Calculated properties

We ran PBEsol+D3(BJ) on ordered Ge0.5Sn0.5O2 (C2) (pressurized to 7.5 GPa) and found that its calculated band-gap energy is 1.38 eV.
When GaAl2N2As (P3m1) (+0.75% biaxial strain in the (10-10) plane) is calculated with GGA-PBEsol, the mean atomic volume is 14.0 Å3/atom.
We ran LC-ωPBE on Ca2CuF8 (C2/m) (biaxial ε_∥ = +3%, (010) plane) and found that its maximum local spin moment is 0.542 μ_B.
We ran PET-OMat-S (machine-learned potential) on Hg4Se2STe (I-42m) and found that its bulk elastic modulus is 40 GPa.
When ZrPdGe (P-6m2) is calculated with LDA (remark: doubtful: it includes the strain energy of another functional's geometry), the formation energy is -0.88 eV/atom.
We ran HSE on Mg2Ga6N (Fm-3m) and found that its C11 is 17.43 GPa, its C12 is 43.56 GPa and its C44 is -5.88 GPa.
We ran LDA on ZrOs2Sn (Fm-3m) (remark: without LO-TO splitting) and found that its highest phonon wavenumber at q = 0 (without LO–TO splitting) is 207 cm⁻¹.
We ran HSE on SnGe5SeTe5 (Cm) and found that its calculated E_g^dir is 0.853 eV.
When Au2GaGe2 (Cmc21) (using the Au2GaSn2 cell parameters) is calculated with HSE, the D(E) averaged from about 0.2 eV below to about 0.2 eV above E_F is 0.234 states/eV per atom.
Experiment gives HgS (P3221) a band gap of 2.0 eV. We ran r²SCAN on α-HgS and found that its calculated band-gap energy is 1.62 eV.
We ran HSE on CuAlF6 (P-3) (biaxial ε_∥ = -0.8%, (0001) plane) (remark: doubtful) and found that its magnetic moment per atom is 0.08 μ_B/atom.
We ran r²SCAN on Co2AlGa2 (P-3m1) and found that its D(E) averaged from about 0.2 eV below to about 0.2 eV above E_F is 0.771 states/eV per atom, its isotropic shear modulus μ (Hill approximation) is 80.30 GPa, its modulus of elasticity (Hill average) is 205.4 GPa, its C11 is 262.7 GPa, its C12 is 106.5 GPa and its C13 is 77.17 GPa.